{"compound": "ZnBeSe₂", "space_group": "P3m1", "method": "LDA", "remark": "doubtful: it includes the strain energy of another functional's geometry", "energy of formation [eV/atom]": -0.70}
{"compound": "ordered Hf₀.₅Zr₀.₅N", "space_group": "P4/mmm", "method": "PET-OMat-S (machine-learned potential)", "bulk modulus [GPa]": 247}
{"compound": "Sc2AlN3", "space_group": "Immm", "system": "+3% biaxial strain in the (001) plane", "method": "LDA", "volume [Å³/atom]": 10.6}
{"compound": "ordered Si₀.₇₅Ge₀.₂₅O₂", "space_group": "Pmmm", "method": "r²SCAN", "energy of formation [eV/atom]": -2.63}
{"compound": "MoAsF", "space_group": "R3m", "system": "uniaxial [11̄00] strain of +2.25%, laterally clamped", "method": "rVV10", "remark": "doubtful", "hole mass (harmonic mean over directions) [m_e]": 1.923}
{"compound": "MnCs₆Ge₂O₈", "space_group": "P1̄", "method": "PBE+U", "net moment [μB/atom]": 0.29}
{"compound": "ZrWTa₄C₆", "space_group": "P3m1", "method": "GGA-PBE", "volume [Å³/atom]": 11.3}
{"compound": "Pb₃Si₅", "space_group": "C222", "method": "MS2", "remark": "doubtful: it includes the strain energy of another functional's geometry", "energy of formation [eV/atom]": 0.43}
{"compound": "Mg₃H₄O₅", "space_group": "P3̄m1", "system": "+0.8% [11̄00] uniaxial strain", "method": "PBEsol+D3", "mean electron mass [m_e]": 0.41}
{"compound": "Zr₂Nb₃N₅", "space_group": "R3̄m", "method": "MACE-MPA-0 (machine-learned potential)", "elastic constant C44 [GPa]": 143.2, "Poisson's ratio (Hill average)": 0.366, "longitudinal speed of sound in a polycrystal [km/s]": 7.308, "transverse speed of sound in a polycrystal [km/s]": 3.362, "elastic Debye temperature [K]": 499.9}
{"compound": "rutile-type ZrO₂", "space_group": "P4₂/mnm", "method": "MACE-MPA-0 (machine-learned potential)", "energy of formation [eV/atom]": -3.48, "experimental value": "ZrO2 (P21/c): formation enthalpy = -1101 kJ/mol (at 298.15 K)"}
{"compound": "NiKRbSb₂", "space_group": "Cmcm", "method": "GGA-PBE", "energy of formation [eV/atom]": -0.35}
{"compound": "cubic PbTiO3", "space_group": "Pm-3m", "system": "started as Pm-3m", "method": "GW (G₀W₀@PBE)", "calculated band gap [eV]": 2.83}
{"compound": "WS₂", "system": "sheet, uniaxially strained in-plane by +1%, normal to a shortest lattice vector", "method": "GGA-PBEsol", "lowest optical phonon at the zone centre (negative if imaginary) [cm⁻¹]": 293.4}
{"compound": "TiGeSi₂O₈", "space_group": "P3m1", "system": "under 5 GPa pressure", "method": "GGA-PBEsol", "volume [Å³/atom]": 18.9}
{"compound": "NbIr₂TiO₈", "space_group": "Cmmm", "method": "MACE-MPA-0 (machine-learned potential)", "bulk modulus [GPa]": 222}
{"compound": "AlBNP", "space_group": "P-6m2", "method": "PBE+D3", "volume [Å³/atom]": 15.4}
{"compound": "VZr₁₁O₂₄", "space_group": "Pmm2", "system": "ε_biax = +2% in the (001) plane", "method": "CHGNet 0.3.0+D3(BJ) (machine-learned potential)", "volume [Å³/atom]": 11.6}
{"compound": "wurtzite CdS", "system": "biaxially strained by +1.6% in the (0001) plane, cell otherwise fixed", "method": "HSE", "calculated band gap [eV]": 1.85, "experimental value": "unstrained CdS (P63mc): band gap = 2.42 eV"}
{"compound": "Al₄Sr", "space_group": "I4/mmm", "system": "ε_biax = +0.8% in the (100) plane", "method": "LDA", "density of states within about 0.2 eV of the Fermi level [states/eV per atom]": 0.265, "energy relative to the unstrained cell [meV/atom]": 0.809, "mean in-plane stress, positive in tension [GPa]": 0.831}
{"compound": "rutile HfO₂", "method": "LDA", "volume [Å³/atom]": 12.1, "experimental value": "HfO2 (P21/c): volume = 11.53 Å³/atom (diffraction)"}
{"compound": "Fe₂Bi₂SrO₇", "space_group": "R32", "method": "PBE+U", "lattice constant a [Å]": 5.648, "lattice constant c [Å]": 24.16}
{"compound": "cubic InP", "space_group": "F4̄3m", "system": "-1.5% [110] uniaxial strain", "method": "SevenNet-0+D3(BJ) (machine-learned potential)", "volume [Å³/atom]": 25.4, "experimental value": "unstrained InP (F-43m): volume = 25.27 Å³/atom (diffraction)"}
{"compound": "SnMnRu₂", "space_group": "Fm3̄m", "method": "r²SCAN", "remark": "not the ground state", "bulk modulus [GPa]": 203}
{"compound": "MgLi₂Sb", "space_group": "P6₃/mmc", "method": "PW91", "density of states within about 0.2 eV of the Fermi level [states/eV per atom]": 0.471}
{"compound": "hcp Ag", "space_group": "P6₃/mmc", "method": "EAM (force field)", "lowest optical phonon at the zone centre (negative if imaginary) [cm⁻¹]": 64.07}
{"compound": "ScRu2", "space_group": "P63/mmc", "system": "+1.5% biaxial strain in the (10-10) plane", "method": "GGA-PBEsol", "calculated band gap [eV]": 0.00, "experimental value": "unstrained ScRu2 (C14, P63/mmc): band gap = 0 eV (a metal, no gap)"}
{"compound": "NiAuAg2In2", "space_group": "P3m1", "method": "GGA-PBE", "density of states within about 0.2 eV of the Fermi level [states/eV per atom]": 0.296}
{"compound": "ordered Mg₀.₅Zn₀.₅O", "space_group": "P3m1", "method": "GGA-PBEsol", "energy of formation [eV/atom]": -2.06}
{"compound": "CdZn3SO3", "space_group": "Pm", "system": "+0.75% biaxial strain in the (001) plane", "method": "PET-OMat-S (machine-learned potential)", "energy relative to the unstrained cell [meV/atom]": 0.430, "mean in-plane stress, positive in tension [GPa]": 0.602}
{"compound": "orthorhombic Bi₂SiO₅", "space_group": "Cmc2₁", "system": "[001]–[100] shear strain: +2.4%", "method": "PET-OMat-S (machine-learned potential)", "energy relative to the unstrained cell [meV/atom]": 1.059, "shear stress [GPa]": 1.004}
{"compound": "TiReGe", "space_group": "P-62m", "method": "SevenNet-0 (machine-learned potential)", "bulk modulus [GPa]": 196}